DFT results

Compound, Space group, Case, Functional, Remark, Result, measured
LiCa3ErO5, No. 4, -, r2SCAN, 4f moments left out, net magnetization 0.0 μ_B/atom, -
Rb3Mg3CH3Br8, No. 40, -, r²SCAN+rVV10, -, volume per atom 25 Å³/atom, -
Zr7Sn16TcO48, No. 162, -, r2SCAN, -, volume per atom 12 Å³/atom, -
RbPaAs2, R-3m, elements: metals, r2SCAN, -, minimum site-exchange energy of two unlike atoms 4.75 eV, -
NbO2, P21/c, -, HSE06, -, calculated E_g 1.2 eV, NbO2 (I41/a): band gap = 0.88 eV
Pt2As, No. 194, (11-21) surface, r2SCAN, -, specific surface energy 1.1 J m-2, -
MoRe2Al, No. 225, (210) surface, r2SCAN, -, specific surface energy 3.1 J m-2, -
CsCuMoS4, No. 82, -, r2SCAN, -, crystal density 3.67 g/cm^3; E_compound − E_competing phases -14 meV/atom; cohesive energy of the solid 4.05 eV per atom, -
Mn4Pd, No. 71, -, r2SCAN, -, crystal density 7.32 g/cm^3; E_compound − E_competing phases 7 meV/atom; cohesive energy of the solid 3.61 eV per atom; Fermi-level density of states 0.51 per eV per atom, -
Sr3CrO5, No. 130, -, r²SCAN+U, -, net magnetization 0.0 μ_B/atom, -
Cu2ZnSiTeSe3, No. 8, (111) surface, r2SCAN, -, specific surface energy 0.4 J m-2, -
Be2Sc2Al4O11, No. 15, (111) surface, r2SCAN, -, specific surface energy 1.7 J m-2, -
Ca15HfSn16O48, No. 146, -, B3LYP, -, volume per atom 14 Å³/atom, -
Sc6TaTe7I7, No. 155, -, optB86b-vdW, -, volume per atom 34 Å³/atom, -
La4AlTe3, No. 221, -, r2SCAN, -, crystal density 5.89 g/cm^3; E_compound − E_competing phases 19 meV/atom; cohesive energy of the solid 4.74 eV per atom; Fermi-level density of states 0.35 per eV per atom, -
Fe5GeSi2, No. 63, -, r2SCAN, -, net magnetization 0.0 μ_B/atom, -
GaTeCl, No. 62, S_Cl, "the study of a defect (r²SCAN+rVV10, against HSE06's band edges)", -, defect formation energy at mid-gap under the most favorable growth conditions 1.37 eV, -
MgMo5Zn4Ga10, No. 87, (211) surface, r2SCAN, -, specific surface energy 1.8 J m-2, -
CoTaTe4, No. 31, -, r²SCAN+rVV10, -, G-modulus 22 GPa; modulus of elasticity in tension 54 GPa, -
zinc-blende boron phosphide, No. 216, -, "G0W0@r²SCAN, before the exciton", -, one-shot GW bandgap before subtracting the exciton binding energy 2.15 eV, -
germanium arsenide, No. 148, -, HSE06, -, calculated smallest direct gap 1.90 eV, "GeAs (monoclinic layered, C2/m): band gap = 0.8 eV (single crystal, 77 K, scanning tunnelling spectroscopy)"
Cs2Ta2Te3S3, Amm2, -, r²SCAN+rVV10, -, G-modulus 10 GPa; modulus of elasticity in tension 26 GPa, -
V3AuC2, No. 164, ISPIN = 1, r2SCAN, -, formation enthalpy -0.5 eV per atom, -
Na5Mg10In4GaTe20, No. 4, (100) surface, r²SCAN+rVV10, -, specific surface energy 0.4 J m-2, -